DFT results

DFT-r2SCAN gives LiRh3Fe2O8 (R3m) a total magnetic moment per atom of 0.00 μB/atom. DFT-PBEsol predicts that Li3In (I4/mmm) has a ρ of 3.145 g cm⁻³, a mean distance to the closest neighbouring atom of 2.922 Å, a unit cell dimension a of 4.132 Å, a unit cell dimension c of 8.388 Å and an average distance from the In site to its 12 nearest neighbors of 2.937 Å. DFT (LDA) predicts that CaB6 (Pm-3m) (uniaxial strain ε = -0.75% along [001]) has an atomic volume of 9.7 Å³/atom. In the lab, unstrained CaB6 (Pm-3m) shows a volume of 10.17 Å³/atom (diffraction). DFT-PBEsol gives Mg2Zn5O7 (R3m) (under biaxial strain of +0.5% in the (10-10) plane) a strain-induced change in total energy of 0.296 meV atom⁻¹ and a direction-averaged in-plane stress σ_ip (positive for tension) of 0.933 GPa. DFT-PBE predicts that Zn2STe (P-4m2) (-1.5% biaxial strain in the (110) plane) has an atomic volume of 24.3 Å³/atom. DFT-PBEsol predicts that PbCaTi2O6 (P4/mmm) has a formation energy of -2.80 eV atom⁻¹. HSE06@PBE gives defect chalcopyrite ZnIn2Te4 (under biaxial strain of -0.5% in the (001) plane) a calculated band-gap energy of 1.63 eV. In experiments on unstrained ZnIn2Te4 (I-4), the band gap is 1.4 eV (indirect, photoconductivity). SevenNet-l3i5 (machine-learned potential) predicts that BaSrHf2O6 (P4/mmm) (P4/mmm-type order, 33% pairs of dissimilar atoms) has an atomic volume of 14.5 Å³/atom. PET-OMat-S (machine-learned potential) gives Sn3Pb3Si2 (Pmm2) an atomic volume of 34.4 Å³/atom. HSE06+D3(BJ)-ATM gives Mg3ZnO4 (Cmmm) (under biaxial strain of -1.2% in the (001) plane) a calculated band-gap energy of 5.38 eV. DFT-PBE gives CoSbS (P213) (uniaxial strain ε = -1% along [001]) a strain-induced change in total energy of 1.316 meV atom⁻¹ and a tension-positive uniaxial stress of -2.438 GPa. r2SCAN+D4 predicts that a two-dimensional structure of NaGaSSe has a calculated band-gap energy of 0.00 eV.